DFT results

crystal; space group; system; method; remark; result; measured
triclinic Y6CoBr10 (yttrium cobalt bromide); P-1; uniaxial strain ∥ [100]: -2%; DFT-PBE; doubtful: the cells may differ in a second way, such as a distortion that only some of them made, so their differences needn't come from the stated change; net magnetic moment 0.1 μB per atom; -
Ta3W2Ru5; P2/m; +2% biaxial strain in the (001) plane, other dimensions held; DFT (r2SCAN); -; density of states within about 0.2 eV of the Fermi level 0.574 states/eV per atom; -
tetragonal CePdGa6 intermetallic; P4/mmm; -; DFT-PBE; -; largest spin moment on one atom 0.640 μB; -
hexagonal zinc sulfide; P63mc; -; PET-OMat-S (machine-learned potential); -; volume 20 Å³ per atom; volume 19.78 Å³/atom (16-layer polytype, diffraction)
rhombohedral Zr5Al2C3 (zirconium aluminum carbide); R-3m; (0001) in-plane biaxial strain of -0.5%; DFT-PBEsol; -; "density of states within about 0.2 eV of the Fermi level 0.291 states/eV per atom; energy relative to the unstrained cell 0.840 meV/atom; mean in-plane stress, positive in tension -1.686 GPa"; -
rhombohedral Ga5PAs2Sb2; R3m; -; DFT-PBE; doubtful; density of states within about 0.2 eV of the Fermi level 0.033 states/eV per atom; -
tetragonal LaLuAl2O6 (lanthanum lutetium aluminum oxide); I-42m; (001) in-plane biaxial strain of +1.5%; PET-OMat-S (machine-learned potential); -; "energy relative to the unstrained cell 4.295 meV/atom; mean in-plane stress, positive in tension 4.203 GPa"; -
MoRu; P4/mmm; -; PW91; -; volume 15 Å³ per atom; -
FeOCl; P2/c; +1% uniaxial strain along [100]; revTPSS; -; largest spin moment on one atom 1.266 μB; -
orthorhombic PtNiSi2 (platinum nickel silicide); Pmc21; uniaxial strain ∥ [010]: -1.2%; DFT-PBEsol; -; "longest distance from Ni to its first shell of neighbours 2.759 Å; mean transverse strain 0.403 %"; -
Sc2Ge2Te5; P-3m1; +4.5% shear strain between [1-100] and [0001]; DFT (LDA); -; computed smallest direct gap 0.787 eV; -
Ga3AlN3Sb; Pmm2; -; DFT-PBEsol; -; density of states within about 0.2 eV of the Fermi level 0.210 states/eV per atom; -
CuBr-IV; P4/nmm; -; r2SCAN+rVV10; -; computed smallest direct gap 1.319 eV; CuBr (F-43m): band gap 3.08 eV (direct)
hexagonal CoSn intermetallic; P63/mmc; -; DFT-PBE; -; "density of states at the Fermi level 0.713 states/eV per atom; mean Fermi velocity 4.727 10⁵ m/s; spin polarisation near the Fermi level -32.69 %; largest spin moment on one atom 0.912 μB"; -
tetragonal barium titanate; P4mm; uniaxial strain ∥ [001]: +1.6%; DFT-PBE; -; "lowest optical phonon at the zone centre (negative if imaginary) -101.4 cm⁻¹; mean electronic relative permittivity 5.718; long-wavelength refractive index (mean over directions) 2.391; birefringence (extraordinary less ordinary index) -0.236"; "unstrained BaTiO3 (P4mm): electronic permittivity 5.8 (square of refractive index), refractive index 2.365 (at 546 nm); unstrained BaTiO3 (tetragonal, P4mm): size of the birefringence 0.055 (single crystal, 298 K, negative, n_c - n_a = -0.055)"
trigonal In2GaAlN4 (indium gallium aluminum nitride); P3m1; ordered, space group P3m1, 10% unlike pairs; DFT-PBE; -; volume 14 Å³ per atom; -